With r2SCAN, we obtain for RuCo2Ni [P3m1, No. 156] a magnetization M of 1.0 μB per atom.
Calculations on a sheet of V2S3Se (+4% biaxial strain in its plane) with LDA yield a magnetization M of 0.2 μB per atom.
Calculations on WMoCo6 [P-6m2, No. 187] (at 2.5 GPa) with PBEsol yield a magnetization M of 0.2 μB per atom.
Calculations on Mo3VS4Se4 [P3m1, No. 156] (+0.5% biaxial strain in the (0001) plane) with LDA yield a magnetization M of 0.0 μB per atom.
With PBE+U, we obtain for Eu2Sc2Pt7Si2 [Pbam, No. 55] a magnetization M of 1.1 μB per atom.
With WC, we obtain for CoCu3 [Pmm2, No. 25] a magnetization M of 0.4 μB per atom.
Calculations on NaFeP2O7 [P21, No. 4] with r2SCAN yield a magnetization M of 0.0 μB per atom.
Calculations on RbNiCl3 [P63/mmc] (+2% uniaxial strain along [0001], other dimensions held) with PBE+U yield a magnetization M of 0.4 μB per atom.
With rev-vdW-DF2, we obtain for lithium iron arsenide [P4/nmm, No. 129] (+1.5% uniaxial strain along [001]) a magnetization M of 0.1 μB per atom.
With rev-vdW-DF2, we obtain for MnPS3 [C2/m] (+0.75% uniaxial strain along [010]) a magnetization M of 0.0 μB per atom.
With PBE+U, we obtain for Ba2NiGaF9 [P21, No. 4] a magnetization M of 0.2 μB per atom.
Calculations on MnTa2O7 [Cm, No. 8] with PBE+U yield a magnetization M of 0.1 μB per atom.
With SCAN, we obtain for Lu2MoN2O2 [P-6m2, No. 187] a magnetization M of 0.1 μB per atom.
Calculations on Fe5Rh4Ir [P4/m, No. 83] with AM05 yield a magnetization M of 2.1 μB per atom.
With PBEsol, we obtain for a sheet of SbVSe4 (on the lattice of SbNbSe4) a magnetization M of 0.1 μB per atom.
With LDA, we obtain for CeSb [Fm-3m] (+2% biaxial strain in the (001) plane, other dimensions held) a magnetization M of 0.5 μB per atom. As measured, unstrained CeSb (field-aligned paramagnetic phase above the 1/3 plateau, Fm-3m) has a saturation moment per atom of 1 μB (single crystal, SQUID magnetometry).
Calculations on RhCo [P-6m2, No. 187] (-1.2% biaxial strain in the (10-10) plane) with PBE yield a magnetization M of 1.2 μB per atom.
Calculations on CoMnCSe [Pmn21, No. 31] (on the lattice of CoMnCTe) with PBEsol yield a magnetization M of 0.6 μB per atom.
With TPSS, we obtain for Zr2VN3 [Immm, No. 71] a magnetization M of 0.2 μB per atom.
With optB88-vdW+U, we obtain for Rb2MnF6 [Fm-3m] a magnetization M of 0.3 μB per atom.
Calculations on melilite-type Na2ZnV2O7 with PBE+U yield a magnetization M of 0.0 μB per atom.
Calculations on CrVOF5 [P1] with PBE+U yield a magnetization M of 0.2 μB per atom.
With r2SCAN, we obtain for cobalt [I4/mmm, No. 139] a magnetization M of 1.8 μB per atom. Measurements on Co (fcc) find a saturation moment per atom of 1.75 μB (extrapolated from high-temperature measurements on pure Co, magnetization).
Calculations on CoTaC2 [Pnma] with PBE yield a magnetization M of 0.0 μB per atom.